* Ta2O5 [Cmmm], +1.5% uniaxial strain along [100]: DFT-PBE harmonic mean of the directional hole effective masses 2.250 m_0, ΔE vs. the undeformed cell 2.343 meV atom⁻¹, axial stress under uniaxial loading (tensile positive) 3.715 GPa
* ZnN₂H₄Te [P2₁, No. 4]: DFT-PBEsol (remark: doubtful) harmonic mean of the directional hole effective masses 0.409 m_0
* Ag₂MgHgAs₂S₆ [P1, No. 1]: DFT-PBEsol harmonic mean of the directional hole effective masses 0.877 m_0
* BeBrCl [Pbam, No. 55]: r²SCAN+rVV10 harmonic mean of the directional hole effective masses 1.874 m_0
* magnesium manganese sulfide MgMnS₂ [C2/m, No. 12], +1.5% shear strain between [001] and [010]: DFT-PBE harmonic mean of the directional hole effective masses 0.893 m_0, maximum spin magnetic moment on a single atom 4.180 Bohr magnetons, ΔE vs. the undeformed cell 11.01 meV atom⁻¹, shear component of the stress tensor 0.366 GPa
* K2HF [P4/mmm], +1% biaxial strain in the (110) plane: WC harmonic mean of the directional hole effective masses 1.210 m_0
* Mg₄Si₃GeN₈ [P1, No. 1]: LAK harmonic mean of the directional hole effective masses 1.613 m_0
* AlGaB₂N₄ [Amm2, No. 38], +2% uniaxial strain along [001], other dimensions held: DFT-PBEsol harmonic mean of the directional hole effective masses 0.616 m_0, ΔE vs. the undeformed cell 5.012 meV atom⁻¹, axial stress under uniaxial loading (tensile positive) 10.04 GPa
* PbMgI4 [R-3m]: rev-vdW-DF2 harmonic mean of the directional hole effective masses 0.937 m_0
* lithium silver chloride LiAgCl₂ [Pmn2₁, No. 31]: DFT-PBEsol harmonic mean of the directional hole effective masses 1.650 m_0, Hill shear modulus 4.75 GPa, polycrystalline Young's modulus (Hill) 13.45 GPa, Hill-averaged Poisson ratio 0.417, v_L (polycrystal) 3.130 km/s
* ordered Hf₀.₅Ti₀.₅O₂ [P4̄m2, No. 115]: DFT-r2SCAN (remark: doubtful) harmonic mean of the directional hole effective masses 1.253 m_0
* tetragonal BaTiO₃, -1.5% biaxial strain in the (100) plane: LAK harmonic mean of the directional hole effective masses 1.226 m_0, ΔE vs. the undeformed cell 4.929 meV atom⁻¹, average in-plane stress (tensile positive) -3.820 GPa
* sodium niobium selenide NaNbSe₂ [P6₃/mmc, No. 194], -2.4% biaxial strain in the (0001) plane: DFT-PBE harmonic mean of the directional hole effective masses 0.622 m_0
* MgZnSi₂N₄ [Pc, No. 7], at 10 GPa: r²SCAN+rVV10 harmonic mean of the directional hole effective masses 1.106 m_0
* InSbS₃ [C2/m, No. 12]: DFT (LDA) harmonic mean of the directional hole effective masses 0.561 m_0
* Zn6SeTe5 [P3m1], +2% uniaxial strain along [1-100]: vdW-DF-cx harmonic mean of the directional hole effective masses 0.245 m_0, ΔE vs. the undeformed cell 2.074 meV atom⁻¹, axial stress under uniaxial loading (tensile positive) 1.165 GPa
* magnesium chromium oxide MgCr₂O₄ [I4₁/amd, No. 141], +2% biaxial strain in the (001) plane: mBJ harmonic mean of the directional hole effective masses 2.529 m_0, maximum spin magnetic moment on a single atom 2.740 Bohr magnetons [experimental value: unstrained MgCr2O4 (I41/amd): ordered moment 1.94 μB (for Cr, neutron diffraction)]
* WMo3Se2Te6 [P3m1]: DFT-r2SCAN harmonic mean of the directional hole effective masses 0.679 m_0
* ordered Al₀.₅Ga₁.₅O₃ [R3, No. 146]: DFT-PBEsol harmonic mean of the directional hole effective masses 1.488 m_0
* indium gallium aluminum oxide InGa₂AlO₆ [R3, No. 146]: DFT-PBE (remark: doubtful) harmonic mean of the directional hole effective masses 1.671 m_0
* aluminum tantalum oxide AlTaO₄ [Cmc2₁, No. 36]: DFT-PBEsol (remark: doubtful) harmonic mean of the directional hole effective masses 1.221 m_0
* cerium zirconium oxide Ce₃ZrO₈ [P4/mmm, No. 123]: PBE+U (remark: doubtful) harmonic mean of the directional hole effective masses 1.496 m_0
* strontium hafnium titanium oxide Sr₂HfTiO₆ [Pmm2, No. 25], +2.25% uniaxial strain along [100]: revPBE (remark: doubtful) harmonic mean of the directional hole effective masses 1.387 m_0
* sodium magnesium selenide Na₂MgSe₂ [Ibam, No. 72], -1.2% uniaxial strain along [001]: DFT-PBEsol (remark: doubtful) harmonic mean of the directional hole effective masses 1.088 m_0